α-cristobalite SiO2 (P4_12_12) / r2SCAN meta-GGA / theoretical smallest direct gap 6.345 eV; vs experimental value: SiO2 (P42/mnm): optical gap 8.75 eV (single crystal, 290 K, optical absorption threshold)
Sr2H2ClBr (P4mm), under +4.5% shear between [110] and [001] / DFT (PBE) / theoretical smallest direct gap 3.827 eV
AlCl3 (C2/m), +2% (001) biaxial strain / DFT-LDA / theoretical smallest direct gap 4.923 eV
TiSnF8, ultrathin sheet, -2% in-plane biaxial strain / HSEsol / theoretical smallest direct gap 6.052 eV
enargite-type Cu3PS4 / PBE0 / theoretical smallest direct gap 3.061 eV
GaAlSb2 (P3m1), -3% (11-20) biaxial strain / rSCAN / theoretical smallest direct gap 0.216 eV
PbMg5SeTe5 (P3m1) / HSE06@PBE / theoretical smallest direct gap 2.339 eV
Zr3TiO8 (I-42m) / r2SCAN meta-GGA / theoretical smallest direct gap 3.992 eV
β-Y2Si2O7 / HSE06@PBE / theoretical smallest direct gap 6.692 eV
In2GaAlO6 (R3), -1.2% (0001) biaxial strain / HSE06@PBE / theoretical smallest direct gap 4.021 eV
CdS (P63/mmc), +2% uniaxial strain along [11-20] / HSE06@PBE / theoretical smallest direct gap 1.583 eV; vs experimental value: unstrained CdS (hexagonal, P63mc): band gap 2.42 eV
Sb2S3 (R-3m), +2.4% biaxial strain in the (0001) plane / HSE06 hybrid DFT / theoretical smallest direct gap 0.491 eV; vs experimental value: unstrained Sb2S3 (Pnma): smallest direct gap 1.72 eV (single crystal, direct, optical absorption)
SnGeC2O8 (Cmm2), on the lattice of SnGeSi2O8 / DFT (PBEsol) / theoretical smallest direct gap 2.554 eV
Hf3ZrO8 (P-4m2) / PBE0@PBE / theoretical smallest direct gap 7.088 eV
cubic perovskite MgSnO3, P = 10 GPa / WC / theoretical smallest direct gap 2.480 eV
In3Ga5Se6S2 (P3m1), (0001) biaxial strain, ε_∥ = +2%, ε_⊥ = 0 / HSE06@PBE / theoretical smallest direct gap 1.123 eV
CuInSe2 (I-42d), with the lattice vectors of CuInS2 / mBJ / theoretical smallest direct gap 0.756 eV; vs experimental value: unstrained CuInSe2 (chalcopyrite, I-42d): band gap 1.04 eV (300 K)
alpha-SnO (P4/nmm) / vdW-DF-cx (remark: doubtful: the gap is so narrow that the bands may be crossed or inverted) / theoretical smallest direct gap 1.837 eV; vs experimental value: smallest direct gap 2.5 eV
NaAgSe (P4/nmm), -1.5% (001) biaxial strain / HSE06 hybrid DFT / theoretical smallest direct gap 1.095 eV
Lu2CdS4 thiospinel, +1.6% (001) biaxial strain / DFT (PBE) / theoretical smallest direct gap 1.106 eV; vs experimental value: unstrained Lu2CdS4 (Fd-3m): band gap 2.5 eV (powder, 300 K, optical)
Sn2SiGeO8 (P1) / r2SCAN meta-GGA / theoretical smallest direct gap 3.256 eV
Sr3HfTi2O9 (P4/mmm), +1.6% biaxial strain in the (110) plane / DFT-LDA / theoretical smallest direct gap 1.941 eV
anatase TiO2 (I41/amd), at 4 GPa / HSE06 hybrid DFT / theoretical smallest direct gap 3.954 eV; vs experimental value: TiO2 (anatase, I41/amd) at ambient pressure: smallest direct gap 3.5 eV
In2Ga2SSe3 (P3m1), +0.5% [1-100] uniaxial strain / HSE06@PBE / theoretical smallest direct gap 0.982 eV
ZrPtS2Se2, sheet, +1.5% uniaxial strain along a shortest lattice vector / DFT (PBEsol) / theoretical smallest direct gap 1.082 eV
NaLiGa2Se4 (C222_1), +1.5% [010] uniaxial strain / B3LYP / theoretical smallest direct gap 3.162 eV
HgZn5Te6 (Cm), -3% biaxial strain in the (100) plane / DFT-LDA / theoretical smallest direct gap 0.644 eV
GaAl4P5 (Imm2), -1% [010] uniaxial strain / PBE0@PBE / theoretical smallest direct gap 3.005 eV
Li5Cl4Br (R-3m) / r2SCAN+D4 / theoretical smallest direct gap 6.201 eV
Ga3AlO6 (Cm), -1.5% [001] uniaxial strain / DFT (PBE) / theoretical smallest direct gap 2.473 eV; vs experimental value: Al0.5Ga1.5O3 (alloy, monoclinic beta, C2/m): band gap 5.15 eV (film, XPS energy loss onset)
GeHfO4 (P-3m1), P = 2 GPa / HSE06@PBE / theoretical smallest direct gap 4.387 eV
CdMgW2O8 (P2) / PBE0@PBE / theoretical smallest direct gap 5.569 eV